Computed values

1. InSnTe2 in P4/mmm, +0.5% biaxial strain in the (001) plane: DFT-r2SCAN (remark: without LO-TO splitting) highest-frequency Γ mode without LO–TO splitting 99 cm-1
2. rock-salt ZrN, +1.5% uniaxial strain along [001]: DFT-r2SCAN (remark: without LO-TO splitting) highest-frequency Γ mode without LO–TO splitting 494 cm-1
3. zinc-blende CdTe: rSCAN (remark: without LO-TO splitting) highest-frequency Γ mode without LO–TO splitting 136 cm-1; vs lab value: highest zone-centre phonon 141 cm⁻¹ (Raman scattering)
4. InPb2BiO6 in Fm-3m: SevenNet-l3i5 (machine-learned potential) (remark: without LO-TO splitting) highest-frequency Γ mode without LO–TO splitting 714 cm-1